DFT results

According to PBEsol0, ordered Sn0.5Ge0.5S0.25Se0.75 in Pm, #6 (-1.2% strain applied along the [100] axis) has a computed smallest direct gap of 1.889 eV. According to GGA-PBE, γ-brass Zn8Ag5 (remark: doubtful) has a density of states within about 0.4 eV of the Fermi level of 0.191 states/eV per atom. At the GGA-PBE level, TaC in P3m1 shows a density of states within about 0.4 eV of the Fermi level of 0.402 states/eV per atom. At the PET-OMat-S (machine-learned potential) level, trigonal elemental selenium in P3221, #154 shows a lowest optical phonon at the zone centre (negative if imaginary) of 82.86 cm⁻¹. According to MACE-MPA-0 (machine-learned potential), ordered In0.5Al0.5As0.5Sb0.5 in Pmm2, #25 (at the lattice parameters of InGaAsSb) has a bulk modulus of 49 GPa. At the GGA-PBE level, ZnPdMg4 in C2/m, #12 (+0.5% strain applied along the [010] axis) shows a longest distance from Pd to its first shell of neighbours of 2.770 Å. At the GGA-PBEsol level, Mo4VSi10 in I4/mmm, #139 (5 GPa) shows a density of states within about 0.4 eV of the Fermi level of 0.199 states/eV per atom. At the r2SCAN+D3(BJ) level, SnSSe in Cm, #8 (biaxially strained by -2% in the (001) plane) shows a mean electron effective mass of 0.36 electron masses. At the GGA-PBE level, Sn2AuRhZr2 in R3m, #160 shows a mean electron effective mass of 1.00 electron masses. According to GGA-PBE, K2BaSi4 in Ima2 (+1.5% biaxial strain in the (001) plane) has a longest distance from Si to its first shell of neighbours of 2.466 Å and a strain normal to the (001) plane of -1.226 %. According to PET-MAD-S 1.6 (machine-learned potential), ordered Hf0.5Ti0.5N in P-6m2, #187 has a shear modulus (Hill average) of 188.4 GPa, a Young's modulus (Hill average) of 445.6 GPa, an elastic constant C11 of 510.0 GPa, an elastic constant C12 of 103.8 GPa, an elastic constant C13 of 76.34 GPa and an elastic constant C33 of 573.6 GPa. According to PBE0, SnTiPbBaO6 in I-4m2, #119 has a computed band gap of 4.97 eV. According to LDA, a sheet of WSe2 has an electron affinity of 3.68 eV. At the PET-OMAD-S+D3(BJ) (machine-learned potential) level, ZrPCl in P3m1, #156 (biaxially strained by +2.4% in the (0001) plane, cell otherwise fixed) (remark: without LO-TO splitting) shows a highest zone-center phonon frequency of 339 cm⁻¹. At the GGA-PBEsol level, SnInAg2 in P3m1, #156 (biaxially strained by -2% in the (0001) plane) shows an energy relative to the unstrained cell of 3.964 meV/atom and a mean in-plane stress, positive in tension of -1.595 GPa. At the GGA-PBE level, SnPbTl2ICl5 in Pmmm, #47 shows a formation energy of -0.94 eV per atom. At the GGA-PBEsol level, zinc silicon nitride (ZnSiN2) in R3m, #160 (biaxially strained by +1.6% in the (0001) plane) (remark: without LO-TO splitting) shows a highest zone-center phonon frequency of 978 cm⁻¹. According to PET-OMat-S+D3(BJ) (machine-learned potential), W3MoSe4Te4 in Pmm2 (-1.5% biaxial strain in the (010) plane) has a volume of 22.0 Å³ per atom. At the SevenNet-0 (machine-learned potential) level, ordered Cd0.25Zn0.75Se0.5Te0.5 in Pm, #6 shows a volume of 27.9 Å³ per atom. At the r²SCAN level, ordered CdS0.5Se0.25Te0.25 in I-4m2, #119 shows a volume of 23.1 Å³ per atom. At the GGA-PBEsol level, ordered Ni3Ge0.5Si0.5 in P4/mmm, #123 (biaxially strained by -2.4% in the (001) plane) shows an energy relative to the unstrained cell of 13.58 meV/atom and a mean in-plane stress, positive in tension of -9.083 GPa. At the optB88-vdW level, cubic gallium monoarsenide (biaxially strained by -1.5% in the (001) plane) shows a volume of 23.2 Å³ per atom. Experiment gives unstrained GaAs (F-43m) a volume of 22.59 Å³/atom (diffraction). At the GGA-PBEsol level, Fe2Ni in Cmme shows a density of states within about 0.2 eV of the Fermi level of 1.048 states/eV per atom, a spin polarisation near the Fermi level of -6.58 % and a largest spin moment on one atom of 2.460 μB. According to PBE+U, NiMg3Ba4F16 in Cm, #8 has a lattice constant a of 18.92 Å, a lattice constant b of 4.151 Å, a lattice constant c of 11.80 Å and a β of the conventional cell of 128.3 °.